Within DFT (PBE), ordered NbAs0.5P0.5 (space group Imm2) (+3.6% shear strain between [100] and [010]) is found to have an average distance from each atom to its closest neighbor of 2.544 Å, a minimum first-shell coordination distance d_min of P of 2.532 Å and a longest P–X distance (X = first-shell neighbor) of 2.613 Å. Within DFT (PBE), a sheet of WTe2 (+1% uniaxial strain in its plane, at right angles to a shortest lattice vector) is found to have a WF of 4.42 eV. Within PET-MAD-S 1.6 (machine-learned potential), SnSi4Ge5 (space group I-4) is found to have a volume of 22.6 A^3/atom. Within DFT (PBEsol), YGaTe2H2 (space group Pmm2) is found to have a volume of 18.9 A^3/atom. Within SevenNet-l3i5 (machine-learned potential), ordered HgS0.75Te0.25 (space group P-4m2) (Pmm2 order) is found to have a volume of 29.3 A^3/atom. FeB-type hafnium monosilicide (+2% uniaxial strain along [100]) was studied in DFT (r2SCAN), where its longest Hf–X distance (X = first-shell neighbor) equals 2.912 Å and its mean ε_trans equals -0.554 %. ordered In0.5Ga0.5S0.75Se0.25 (space group Pm) was studied in DFT (PBEsol) (remark: doubtful: it includes the strain energy of another functional's geometry), where its enthalpy of formation equals -0.51 eV per atom. Within DFT (r2SCAN), YScN2 (space group P4/mmm) is found to have a c33 of 372.4 GPa, a c44 of 148.6 GPa, an isotropic Poisson ratio (VRH) of 0.195, a polycrystalline longitudinal sound velocity of 8.575 km/s, a polycrystalline shear wave velocity of 5.281 km/s and a Debye characteristic temperature from elastic data of 735.4 K. Pb2SbVO6 (space group Pmm2) (+1% uniaxial strain along [010], other dimensions held) was studied in DFT (PBEsol), where its average distance from each atom to its closest neighbor equals 2.040 Å, its minimum first-shell coordination distance d_min of O equals 1.754 Å and its longest O–X distance (X = first-shell neighbor) equals 2.132 Å. When unstrained ThPd (Pnma) is measured, the volume is 24.25 Å³/atom (diffraction). ThPd (space group Pnma) (+0.5% biaxial strain in the (001) plane) was studied in SevenNet-0 (machine-learned potential), where its volume equals 24.7 A^3/atom. In experiments on unstrained SiC (F-43m), the volume is 10.35 Å³/atom (diffraction). Within PET-OMat-S (machine-learned potential), 3C-SiC (space group F-43m) (+3% biaxial strain in the (001) plane) is found to have a volume of 10.9 A^3/atom. RuNbO4 (space group Cmmm) (+1.2% uniaxial strain along [010]) was studied in MACE-MPA-0 (machine-learned potential), where its strain energy E_s equals 1.200 meV/atom and its longitudinal stress in uniaxial tension (+) or compression (−) equals 2.756 GPa. ordered In0.25Ga0.75Se0.75S0.25 (space group P3m1) (+1.5% uniaxial strain along [0001]) was studied in r2SCAN+rVV10, where its direction-averaged hole mass m_h (harmonic mean) equals 0.365 m₀. W2NbGeSi5 (space group Cm) was studied in MACE-MPA-0 (machine-learned potential), where its bulk modulus equals 238 GPa. Within WC, sodium germanate (space group Cmc2_1) (+3% biaxial strain in the (001) plane, other dimensions held) is found to have a conduction-band effective mass of 0.42 m₀. WZr4C5 (space group R-3m) was studied in SevenNet-0 (machine-learned potential), where its enthalpy of formation equals -0.70 eV per atom.